{"compound": "CoPt3", "space_group": "Pm-3m", "method": "PET-OMat-S (machine-learned potential)", "atomic volume [A^3/atom]": 14.6, "lab value": "volume 14.06 Å³/atom (diffraction)"}
{"compound": "zinc-blende InP", "space_group": "F-43m", "method": "WC", "atomic volume [A^3/atom]": 25.4, "lab value": "volume 25.41 Å³/atom (diffraction)"}
{"compound": "IrSn2", "space_group": "Fm-3m", "method": "DFT-HSE06", "atomic volume [A^3/atom]": 21.2, "lab value": "volume 21.22 Å³/atom (diffraction)"}
{"compound": "TaNi5", "space_group": "P-62m", "system": "-3% uniaxial deformation along [0001]", "method": "MACE-MPA-0 (machine-learned potential)", "atomic volume [A^3/atom]": 11.7}
{"compound": "ordered AgSe0.75S0.25", "space_group": "Pm", "method": "DFT-r2SCAN", "atomic volume [A^3/atom]": 21.4}
{"compound": "Hf3Au", "space_group": "Pm-3n", "method": "DFT-PBEsol", "atomic volume [A^3/atom]": 19.6}
{"compound": "Sc2S", "space_group": "P4/nmm", "system": "ε_biax = +1.5% in the (100) plane", "method": "DFT-PBEsol", "atomic volume [A^3/atom]": 20.4}
{"compound": "WAl2Cu", "space_group": "P4/mmm", "method": "DFT-PBEsol", "atomic volume [A^3/atom]": 14.0}